Calculated properties

- GaNbO4 (gallium niobate) in C2/m, No. 12, (001) biaxial strain, ε = -1.5%: r2SCAN meta-GGA lattice parameter a 12.30 angstrom, b-axis lattice constant 3.738 angstrom, cell parameter along the c axis 6.691 angstrom, volumetric mass density 5.134 g/cm3, average nearest-neighbour interatomic distance 1.870 angstrom, distance from oxygen to the closest atom in its first coordination shell 1.795 angstrom [observed: GaNbO4 (C2/m): a = 12.66, b = 3.792, c = 6.615 Å (diffraction, on the paper's own axes)]
- KAgN2S6 in R3m: r2SCAN meta-GGA volumetric mass density 2.739 g/cm3, average nearest-neighbour interatomic distance 1.939 angstrom, lattice parameter a 6.244 angstrom, average distance from Ag to its 16 nearest neighbors 3.529 angstrom
- Ni2CuIn in P4/mmm, No. 123: r2SCAN meta-GGA density of states within about 0.2 eV of the Fermi energy 0.351 states/eV per atom, Fermi-surface average of vF 4.383 10⁵ m/s, Drude plasma energy ħω_p averaged over directions 4.504 eV, ab-plane unscreened plasma frequency 3.882 eV, intraband plasma energy for polarisation parallel to the c axis 5.543 eV, ⟨ρλ⟩ (orientational average) 15.82 10⁻¹⁶ Ω m²
- Pt3Ge in Pm-3m, No. 221, at the lattice parameters of Ni3Ge: DFT (PBEsol) density of states within about 0.2 eV of the Fermi energy 0.275 states/eV per atom, Fermi-surface average of vF 4.889 10⁵ m/s
- BaSrAgBi in F-43m, No. 216, (111) biaxial strain, ε = +4.5%: SCAN calculated smallest direct gap 0.444 eV
- TaIrCuAl in F-43m, No. 216: B3PW91 calculated smallest direct gap 2.066 eV
- Mg2HgZnSe4 in Pmm2: r2SCAN meta-GGA average electron effective mass 0.15 m_e
- Ba2Y2Ag2S2TeSe3 in Cm, No. 8: r2SCAN meta-GGA static k value 15.9